{"formula": "thortveitite-type yttrium disilicate", "xc": "PET-OMat-S (machine-learned potential)", "cell volume per atom [A^3/atom]": 13.3, "experiment": "volume 12.92 Å³/atom (280 K, diffraction)"}